ordered Cs$_{0.5}$Na$_{0.5}$IO$_{3}$ in Pm / HSE06 / calculated smallest direct gap: 4.343 eV / median energy of the optical transitions: 9.928 eV
C$_{24}$H$_{18}$N$_{6}$ in P$\bar{1}$ / HSE06+D3 / calculated smallest direct gap: 0.631 eV
ScYCs$_{2}$Se$_{4}$ in P$\bar{3}$m1 / DD-PBE0 / calculated smallest direct gap: 3.249 eV
W$_{3}$S$_{2}$Se$_{4}$ in P3m1 / HSE06+D3(BJ) / calculated smallest direct gap: 1.213 eV
AlS in Cmcm, on the lattice of GaS / DSH / calculated smallest direct gap: 3.500 eV
Hg$_{4}$Cd$_{2}$Se$_{3}$S$_{3}$ in P1, +2% biaxial strain parallel to (010) / HSE06 / calculated smallest direct gap: 0.524 eV / energy relative to the unstrained cell: 6.134 meV/atom / mean in-plane stress, positive in tension: 1.901 GPa
ordered In$_{0.2}$Ga$_{0.2}$Al$_{0.6}$Sb in R3m, +3% biaxial strain parallel to (0001) / rMS-RPBEl (remark: doubtful: the gap is so narrow that the bands may be crossed or inverted) / calculated smallest direct gap: 0.045 eV
ordered Sc$_{2}$Se$_{1.5}$Te$_{1.5}$ in R$\bar{3}$m, +0.75% biaxial strain parallel to (0001) / vdW-DF / calculated smallest direct gap: 1.032 eV
Na2BrI in P4/mmm / HSE06 / calculated smallest direct gap: 4.861 eV
ordered GeSe$_{0.5}$Te$_{0.5}$ in Pmn2$_{1}$ / GW (G0W0 from r²SCAN) / calculated smallest direct gap: 1.101 eV
C$_{6}$H$_{2}$F$_{4}$O$_{2}$ in P2$_{1}$/c, under an applied pressure of 3 GPa / rVV10 / calculated smallest direct gap: 2.692 eV
AgNaO$_{2}$ in Cmcm / evGW0@r²SCAN / calculated smallest direct gap: 2.989 eV
ZnCu$_{2}$GeS$_{4}$ in Ama2 / r2SCAN / calculated smallest direct gap: 0.694 eV; vs experimental value: ZnCu2GeS4 (Pmn21): smallest direct gap = 2.38 eV (300 K, electrolyte electroreflectance)
Hf3ZrNi4Ga2Sb2 in C2 / r2SCAN / calculated smallest direct gap: 0.572 eV
tetragonal InTe in I4/mcm, -1.6% biaxial strain in the (100) plane / HSE06 / calculated smallest direct gap: 0.256 eV / energy relative to the unstrained cell: 2.771 meV/atom / mean in-plane stress, positive in tension: -0.850 GPa; vs experimental value: unstrained InTe (I4/mcm): band gap = 0.22 eV (polycrystal, optical absorption)
C6H14N4O6 in P21/c, +3% biaxial strain in the (100) plane / r²SCANh / calculated smallest direct gap: 4.461 eV
layered perovskite Ti$_{2}$Ca$_{3}$O$_{7}$ / r2SCAN / calculated smallest direct gap: 2.910 eV; vs experimental value: band gap = 3.94 eV (single crystal, 300 K, optical absorption)
ZnSn$_{4}$Se$_{2}$Te$_{3}$ in R3m / HSE06 / calculated smallest direct gap: 0.744 eV
TlGeS3 in P-31m / HSE06+D3(BJ) / calculated smallest direct gap: 1.784 eV
C$_{18}$H$_{18}$Br$_{2}$N$_{2}$O$_{2}$ in P$\bar{1}$, under an applied pressure of 1 GPa / GW (G0W0 from PBEsol) / calculated smallest direct gap: 5.328 eV
C3I3N3 in R-3c, at 1.5 GPa / DD-r²SCANH / calculated smallest direct gap: 4.372 eV
C$_{8}$H$_{6}$F$_{3}$NO in P$\bar{1}$, under an applied pressure of 4.5 GPa / B3PW91 / calculated smallest direct gap: 4.467 eV
TiSiO4 in Cmmm / PBE0 / calculated smallest direct gap: 3.343 eV
ordered MgS$_{0.2}$Se$_{0.2}$Te$_{0.6}$ in R3m, uniaxial [1$\bar{1}$00] strain of +2.4%, laterally clamped / HSE06 / calculated smallest direct gap: 2.436 eV / energy relative to the unstrained cell: 3.386 meV/atom / uniaxial stress, positive in tension: 1.528 GPa